{"formula": "NiIrCuAl", "sg": "F-43m, #216", "xc": "r²SCAN", "bulk modulus B_0 [GPa]": 217}
{"formula": "La2Y2Co", "sg": "C2/m, #12", "xc": "r²SCAN", "bulk modulus B_0 [GPa]": 32}
{"formula": "HgGeSb2", "sg": "I-42d, #122", "xc": "r2SCAN+rVV10", "bulk modulus B_0 [GPa]": 50}
{"formula": "monoclinic MoTe2", "xc": "r2SCAN+rVV10", "bulk modulus B_0 [GPa]": 40, "observed": "bulk modulus 24 GPa (1T' monoclinic, high-pressure XRD equation of state)"}